Within DFT-PBEsol, ScSI in Pmmn is found to have a lattice constant a of 3.853 Å, a lattice constant b of 5.043 Å and a lattice constant c of 9.064 Å.
gadolinium calcium oxoborate (Ca4GdO(BO3)3) in No. 8 was studied in revPBE, where its bulk modulus equals 88 GPa.
Within PBE0, c-trihafnium tetranitride is found to have an isotropic shear modulus of 131 GPa, an isotropic Young's modulus of 329 GPa, an isotropic Poisson's ratio of 0.258, an elastic constant C11 of 425 GPa, an elastic constant C12 of 129 GPa and an elastic constant C13 of 129 GPa.
Within LAK, full-Heusler Co2TiGa is found to have a volume of 13.1 Å³ per atom. When it is measured, the volume is 12.50 Å³/atom (diffraction).